DFT results

orthorhombic EuBN (Cmcm, orthorhombic) / DFT-r2SCAN / site magnetic moment (max.): 6.41 μB / μ0M: 0.00 T / spin polarization ratio at the Fermi energy (absolute value): 0.00 % / energy by which FM order is favored over the best competing order: -18 meV per magnetic atom
rhombohedral Dy3Se2 (dysprosium selenide) (R-3m, rhombohedral) / r2SCAN+rVV10 (remark: 4f moments left out) / site magnetic moment (max.): 0.16 μB / μ0M: 0.09 T / spin polarization ratio at the Fermi energy (absolute value): 40 %
monoclinic V3O5 (vanadium oxide) (P2/c, monoclinic) / r2SCANh / site magnetic moment (max.): 1.53 μB / μ0M: 0.71 T / energy by which FM order is favored over the best competing order: 4 meV per magnetic atom; vs experimental value: ordered moment = 1.05 μB (for V, 1.5 K, neutron powder diffraction)
trigonal Ba6Ru3O12Cl2 (P-3m1, trigonal) / DFT-r2SCAN / site magnetic moment (max.): 1.37 μB / μ0M: 0.00 T / energy by which FM order is favored over the best competing order: -26 meV per magnetic atom
Sc7InCr8Te8O48 (P-1) / r2SCAN+U / site magnetic moment (max.): 2.41 μB / μ0M: 0.00 T / energy by which FM order is favored over the best competing order: -6 meV per magnetic atom
Co2SiO4 (Fd-3m) / DFT-HSE06 (remark: the magnetic order is undecided) / site magnetic moment (max.): 2.63 μB / μ0M: 1.04 T / energy by which FM order is favored over the best competing order: 25 meV per magnetic atom; vs experimental value: Co2SiO4 (olivine, Pnma): ordered moment = 3.86 μB (single crystal, for Co, 2.5 K, Co1 site (0,0,0), total moment, single-crystal neutron diffraction)
rhombohedral Cu3RuO6 (copper ruthenium oxide) (R-3, rhombohedral) / DFT-r2SCAN / site magnetic moment (max.): 1.20 μB / μ0M: 0.12 T / spin polarization ratio at the Fermi energy (absolute value): 93 % / energy by which FM order is favored over the best competing order: 33 meV per magnetic atom
Mn2Co3Al (P-3m1) / DFT-r2SCAN (remark: the magnetic order is undecided) / site magnetic moment (max.): 2.91 μB / μ0M: 1.37 T / spin polarization ratio at the Fermi energy (absolute value): 88 % / energy by which FM order is favored over the best competing order: 2 meV per magnetic atom
rhombohedral ThUC2 (thorium uranium carbide) (R-3m, rhombohedral) / DFT-r2SCAN (remark: the magnetic order is undecided) / site magnetic moment (max.): 0.33 μB / μ0M: 0.00 T / spin polarization ratio at the Fermi energy (absolute value): 0.00 % / energy by which FM order is favored over the best competing order: -3 meV per magnetic atom
trigonal Na8Tl7Ni8GaF48 (P312, trigonal) / DFT-HSE06 (remark: the magnetic order is undecided) / site magnetic moment (max.): 1.76 μB / μ0M: 0.00 T / energy by which FM order is favored over the best competing order: 0.0 meV per magnetic atom
tetragonal Pu5Ru2Pt intermetallic (I4/mcm, tetragonal) / DFT-r2SCAN / site magnetic moment (max.): 4.80 μB / μ0M: 0.00 T / spin polarization ratio at the Fermi energy (absolute value): 0.00 % / energy by which FM order is favored over the best competing order: -18 meV per magnetic atom
CdCl2-type NiCl2 / r2SCAN+rVV10 / site magnetic moment (max.): 1.59 μB / μ0M: 0.00 T / energy by which FM order is favored over the best competing order: -2 meV per magnetic atom; vs experimental value: ordered moment = 2.11 μB (for Ni)
monoclinic SrLaMnTaO6 (Pc, monoclinic) / DFT-r2SCAN / site magnetic moment (max.): 4.16 μB / μ0M: 0.00 T / energy by which FM order is favored over the best competing order: -9 meV per magnetic atom
Gd4N2Se3 (C2/m) / DFT-r2SCAN / site magnetic moment (max.): 6.84 μB / μ0M: 0.00 T / energy by which FM order is favored over the best competing order: -5 meV per magnetic atom
triclinic Zn7CoTa16N32 (zinc cobalt tantalum nitride) (P1, triclinic) / DFT-r2SCAN / site magnetic moment (max.): 2.39 μB / μ0M: 0.00 T / energy by which FM order is favored over the best competing order: -2 meV per magnetic atom
Rb3GdBr6 (C2) / r2SCAN+rVV10 (remark: the magnetic order is undecided) / site magnetic moment (max.): 6.97 μB / μ0M: 0.19 T / energy by which FM order is favored over the best competing order: 0.0 meV per magnetic atom
Zn7Ta8MoO28 (P1) / DFT-r2SCAN / site magnetic moment (max.): 1.88 μB / μ0M: 0.00 T / energy by which FM order is favored over the best competing order: -2 meV per magnetic atom
Ba2CuO3 (Immm) / DFT-r2SCAN / site magnetic moment (max.): 0.41 μB / μ0M: 0.00 T / energy by which FM order is favored over the best competing order: -50 meV per magnetic atom
tetragonal CuCdF4 (copper cadmium fluoride) (I4/mcm, tetragonal) / DFT-r2SCAN / site magnetic moment (max.): 0.76 μB / μ0M: 0.00 T / energy by which FM order is favored over the best competing order: -2 meV per magnetic atom
monoclinic Fe5B2 (iron boride) (C2/c, monoclinic) / DFT-r2SCAN / site magnetic moment (max.): 2.55 μB / μ0M: 1.98 T / spin polarization ratio at the Fermi energy (absolute value): 30 % / energy by which FM order is favored over the best competing order: 157 meV per magnetic atom
rhombohedral GdPt5Sb (gadolinium platinum antimonide) (R-3, rhombohedral) / DFT-r2SCAN (remark: the magnetic order is undecided) / site magnetic moment (max.): 7.03 μB / μ0M: 0.63 T / spin polarization ratio at the Fermi energy (absolute value): 8 % / energy by which FM order is favored over the best competing order: 1 meV per magnetic atom
orthorhombic Y3CuO (yttrium copper oxide) (Cmcm, orthorhombic) / DFT-r2SCAN (remark: the magnetic order is undecided) / site magnetic moment (max.): 0.07 μB / μ0M: 0.06 T / spin polarization ratio at the Fermi energy (absolute value): 30 %
hexagonal V2GaN (vanadium gallium nitride) (P63/mmc, hexagonal) / r2SCAN+rVV10 / site magnetic moment (max.): 0.73 μB / μ0M: 0.00 T / spin polarization ratio at the Fermi energy (absolute value): 0.00 % / energy by which FM order is favored over the best competing order: -7 meV per magnetic atom
hexagonal Gd2NiRu3 intermetallic (P63/mmc, hexagonal) / DFT-r2SCAN / site magnetic moment (max.): 7.15 μB / μ0M: 1.53 T / spin polarization ratio at the Fermi energy (absolute value): 18 % / energy by which FM order is favored over the best competing order: 22 meV per magnetic atom